r²SCAN+D3(BJ) predicts that ilmenite MgSnO3 has a volume of 11 Å³/atom.

HSE06 predicts that trigonal MgLaAg2Zn2 (P-3m1) has a volume of 21 Å³/atom.

r²SCAN predicts that orthorhombic BaSn2 (Pnma) has a volume of 37 Å³/atom. Experimentally, BaSn2 (P-3m1) has a volume of 34.65 Å³/atom (293 K, diffraction).

GGA-PBEsol gives tetragonal HfZr2SiO8 (I-42m) a volume of 11 Å³/atom.

r²SCAN predicts that AgPtSb (F-43m) has a volume of 21 Å³/atom.

PET-MAD-S 1.6 (machine-learned potential) gives hexagonal Ga3NP2 (P63mc) a volume of 17 Å³/atom.

PET-MAD-S 1.6 (machine-learned potential) predicts that chalcopyrite MgSiP2 (uniaxial strain ε = -1.5% along [001]) has a volume of 21 Å³/atom. In experiments on unstrained MgSiP2 (I-42d), the volume is 20.65 Å³/atom (diffraction).

GGA-PBEsol predicts that CsRb2InCl4 (P2/m) has a volume of 35 Å³/atom.

WC gives tetragonal Ba2SeH2 (I4/mmm) (biaxially strained by -0.5% in the (100) plane) a volume of 23 Å³/atom.

PET-OMat-S (machine-learned potential) gives tetragonal LiCdPSe4 (I-4) a volume of 28 Å³/atom.

vdW-DF-C09 gives rhombohedral In5As4Sb (R3m) (1 GPa) a volume of 30 Å³/atom.

BLYP gives trigonal PtPbBiO6 (P312) a volume of 16 Å³/atom.